tetragonal O3PbTi in P4mm
functional: PBE+U
remark: doubtful: it relaxed to a cell whose proportions differ from the given one's by over 8%
computed minimum direct band gap: 2.894 eV

CrB-type CaSi
functional: PBE
volume per atom: 24 Å^3/atom
lab value: volume 24.22 Å³/atom (diffraction)

Al6Cu2NiRu3 in Cmmm, under uniaxial strain of -1.2% in the [010] direction
functional: r2SCAN
unit cell dimension a: 4.287 Å
cell length b: 12.68 Å
lattice parameter c: 5.678 Å
ρ: 7.004 g/cm^3
average nearest-neighbour interatomic distance: 2.526 Å
shortest center-to-vertex distance in the Ru coordination polyhedron: 2.505 Å

rock-salt ClLi in Fm-3m
functional: GW (G0W0 from PBEsol)
computed band-gap energy: 8.7 eV
lab value: band gap 9.4 eV (NaCl structure)

GeN8Si5 in Pm, biaxially strained by +4.5% in the (001) plane
functional: PBE
reciprocal of the direction-averaged inverse hole effective mass: 1.079 m_0
E(ε) − E(0): 55.14 meV atom⁻¹
average in-plane stress (tensile positive): 17.12 GPa

BaSc2TiO6 in R32, at 2.5 GPa
functional: PBE
unit cell dimension a: 5.624 Å
lattice parameter c: 14.48 Å
ρ: 4.660 g/cm^3
average nearest-neighbour interatomic distance: 1.983 Å
shortest center-to-vertex distance in the Ti coordination polyhedron: 1.837 Å
maximum first-shell bond length around titanium: 1.837 Å

Li2BiAsF12 in P-1
functional: HSE06@PBE
computed minimum direct band gap: 4.916 eV

HfS4Sn in C2/m
functional: rev-vdW-DF2
mean bond length between the Sn site and its 6 nearest neighbours: 2.592 Å

Ruddlesden–Popper Ba3O7Zr2
functional: PBEsol
volume per atom: 16 Å^3/atom

AsIn4Sb3 in P-43m
functional: PBE
volume per atom: 35 Å^3/atom

HfSiC2 in Pm
functional: PBE
reciprocal of the direction-averaged inverse hole effective mass: 0.498 m_0

AgCuNi4Sn2 in R-3m
functional: MACE-MPA-0 (machine-learned potential)
remark: without LO-TO splitting
highest Γ-point phonon frequency: 191 cm⁻¹

YScIn2N4 in Pmmm, +3% uniaxial strain along [001], other dimensions held
functional: TPSS
computed band-gap energy: 0.0 eV

CdCo2SnO6 in R3
functional: PET-OMat-S (machine-learned potential)
remark: without LO-TO splitting
highest Γ-point phonon frequency: 609 cm⁻¹

Ge9Si in R3m, -1.5% biaxial strain in (0001), no Poisson relaxation
functional: PBEsol
computed band-gap energy: 0.2 eV

C3Ge2Pb5 in P3m1, at 3 GPa
functional: rev-vdW-DF2
volume per atom: 23 Å^3/atom

CuFe2Ni5 in Pmmm, +1% biaxial strain in (001), no Poisson relaxation
functional: PBE
magnetization M: 1.1 Bohr magnetons per atom

TiNiSi-type MnNiSi
functional: PBEsol
volume per atom: 11 Å^3/atom

Fe2CoPt5Ni2 in P4mm, -0.5% biaxial strain in the (100) plane
functional: PBE
electronic density of states near the Fermi level (within about 0.2 eV): 1.080 states/eV per atom
spin polarisation in the vicinity of the Fermi level: -47.48 %
highest spin moment of any atom: 2.951 μB
E(ε) − E(0): 0.898 meV atom⁻¹
average in-plane stress (tensile positive): -2.031 GPa

Ge8NbV2W in Pmmm
functional: PBE+rVV10L
volume per atom: 15 Å^3/atom

Sr2PdAu3Ge4 in C222
functional: r2SCAN
unit cell dimension a: 6.378 Å
cell length b: 10.31 Å
lattice parameter c: 6.394 Å
ρ: 9.185 g/cm^3
average nearest-neighbour interatomic distance: 2.738 Å

GeNiPdSi in Pm
functional: PBEsol
electronic density of states near the Fermi level (within about 0.2 eV): 0.256 states/eV per atom

BVC2 in P63mc
functional: PBEsol
volume per atom: 9 Å^3/atom

C2N5Nb6W in P3m1
functional: LAK
computed band-gap energy: 0.0 eV